1. GaAlN2 (space group P3m1), at 2.5 GPa: DFT-PBEsol a 3.134 Å, lattice parameter c 10.14 Å, calculated density 4.803 g/cm3, nearest-neighbor distance averaged over all atoms 1.903 Å, shortest Al–neighbor distance in the first coordination shell 1.890 Å, longest Al bond length in the first coordination shell 1.900 Å
2. NiAsSe (space group P2₁3): DFT-PBE a 5.878 Å, calculated density 6.952 g/cm3, nearest-neighbor distance averaged over all atoms 2.435 Å, shortest As–neighbor distance in the first coordination shell 2.422 Å, longest As bond length in the first coordination shell 2.496 Å; vs observed: a = 5.847 Å (diffraction); NiAsSe (jolliffeite, Pa-3): density = 7.1 g/cm³
3. ordered In₀.₂₅Ga₀.₂₅Sc₀.₅N (space group I4̄), external pressure of 10 GPa: DFT-PBEsol a 4.690 Å, lattice parameter c 9.417 Å, calculated density 5.300 g/cm3, nearest-neighbor distance averaged over all atoms 1.985 Å, mean bond length between the Sc site and its 4 nearest neighbours 2.047 Å
4. strontium molybdenum chromium oxide (SrMo₂Cr₂O₉) (space group I4/mmm): PBE+U a 3.917 Å, lattice parameter c 25.81 Å
5. ordered Ta₁.₅Nb₁.₅CN₂ (space group Cm): DFT-PBEsol a 12.09 Å, lattice constant b 2.997 Å, lattice parameter c 7.517 Å, calculated density 11.79 g/cm3, nearest-neighbor distance averaged over all atoms 2.186 Å, conventional-cell β 111.1 °
6. Ni-Fe compound NiFe (space group P4/nmm), biaxially strained by +2% in the (110) plane: DFT-PBE a 2.483 Å, lattice parameter c 7.418 Å, calculated density 8.328 g/cm3, nearest-neighbor distance averaged over all atoms 2.483 Å, shortest Fe–neighbor distance in the first coordination shell 2.483 Å, longest Fe bond length in the first coordination shell 2.653 Å; vs observed: unstrained NiFe (tetrataenite, P4/mmm): density = 8.28 g/cm³
7. tantalum vanadium oxide (Ta₃VO₁₀) (space group Pm), -1% uniaxial deformation along [100]: DFT-r2SCAN a 3.857 Å, lattice constant b 3.794 Å, lattice parameter c 12.76 Å, calculated density 6.704 g/cm3, nearest-neighbor distance averaged over all atoms 1.863 Å, shortest V–neighbor distance in the first coordination shell 1.606 Å
8. Li12Mn4SO11 (space group Amm2): DFT-PBEsol (remark: not the ground state) a 3.555 Å, lattice constant b 12.78 Å, lattice parameter c 12.90 Å, calculated density 2.896 g/cm3, nearest-neighbor distance averaged over all atoms 1.891 Å
9. CsCl-type ruthenium aluminide, biaxially strained by +0.75% in the (111) plane: DFT-PBEsol a 2.986 Å, calculated density 7.986 g/cm3, nearest-neighbor distance averaged over all atoms 2.565 Å, shortest Al–neighbor distance in the first coordination shell 2.565 Å, longest Al bond length in the first coordination shell 2.593 Å, out-of-plane strain normal to (111) -0.463 %; vs observed: unstrained RuAl (Pm-3m): a = 2.992 Å (quoted from Fleischer et al.); unstrained RuAl (CsCl type (B2), Pm-3m): density = 7.87 g/cm³ (theoretical density)
10. Fe-Pt-Pd-Ni compound FePtPdNi (space group P2/m), +3% uniaxial deformation along [100]: DFT-PBEsol a 4.645 Å, lattice constant b 2.660 Å, lattice parameter c 4.531 Å, calculated density 13.02 g/cm3, nearest-neighbor distance averaged over all atoms 2.627 Å, shortest Ni–neighbor distance in the first coordination shell 2.627 Å
11. zinc-blende CdS (space group F-43m): DFT-PBEsol a 5.817 Å, calculated density 4.875 g/cm3, nearest-neighbor distance averaged over all atoms 2.519 Å, shortest S–neighbor distance in the first coordination shell 2.519 Å, longest S bond length in the first coordination shell 2.519 Å; vs observed: a = 5.82 Å (zincblende, 300 K), density = 4.82 g/cm³ (cubic)
12. zinc hafnium tin oxide (Zn₂HfSnO₆) (space group R3), external pressure of 4 GPa: DFT-r2SCAN a 5.247 Å, lattice parameter c 14.06 Å, calculated density 7.785 g/cm3, nearest-neighbor distance averaged over all atoms 1.992 Å